{"formula": "orthorhombic ZnIn2Te2Se2", "sg": "Fmm2, No. 42", "xc": "PBE+D3(BJ)", "mean atomic volume [Å³ per atom]": 30.6}
{"formula": "tetragonal NaAlGe", "sg": "P4/nmm, No. 129", "xc": "DFT (PBE)", "mean atomic volume [Å³ per atom]": 22.1, "observed": "volume 21.46 Å³/atom (diffraction)"}
{"formula": "Al4Sb3As", "sg": "P-43m", "xc": "DFT (PBEsol)", "mean atomic volume [Å³ per atom]": 27.6}
{"formula": "wurtzite indium monoarsenide", "sg": "P63mc, No. 186", "xc": "PET-OMAD-S+D3(BJ) (machine-learned potential)", "mean atomic volume [Å³ per atom]": 27.4, "observed": "InAs (F-43m): volume 27.79 Å³/atom (diffraction)"}